When V2C (Pbcn) is measured, the volume is 10.99 Å³/atom (diffraction). When V$_2$C (space group P-3m1) is calculated with r2SCAN+rVV10, the V/N is 10.7 Å3/atom.
We ran r²SCAN on SnPtScK (space group F-43m) and found that its V/N is 20.6 Å3/atom.
In experiments on CsClO3 (R3m), the volume is 19.67 Å³/atom (298 K, diffraction). We ran r2SCAN+rVV10 on CsClO$_3$ (space group R3m) and found that its V/N is 18.7 Å3/atom.
Experimentally, PtZnF6 (R-3) has a volume of 12.37 Å³/atom (diffraction). When PtZnF$_6$ (space group R-3) is calculated with GGA-PBE, the V/N is 13.3 Å3/atom.
We ran r²SCAN on LiTl2ScF6 (space group P-3m1) and found that its V/N is 16.1 Å3/atom.
When InLiO$_2$ (space group I4$_1$/amd) is calculated with r²SCAN, the V/N is 10.9 Å3/atom.
When ZrPbF$_8$ (space group P-1) is calculated with r2SCAN+rVV10, the V/N is 12.0 Å3/atom.
When SnMgF$_6$ (space group R-3) is calculated with r2SCAN+rVV10, the V/N is 12.7 Å3/atom.
When AuI$_2$Br (space group C2/m) is calculated with r2SCAN+rVV10, the V/N is 37.9 Å3/atom.
We ran r²SCAN on CdHg$_4$Pb$_2$F$_{10}$ (space group P4/mmm) and found that its V/N is 16.8 Å3/atom.
We ran r²SCAN on Re$_2$Yb (space group P6$_3$/mmc) and found that its V/N is 18.0 Å3/atom.
We ran GGA-PBE on MgTm$_2$S$_4$ thiospinel and found that its V/N is 24.1 Å3/atom.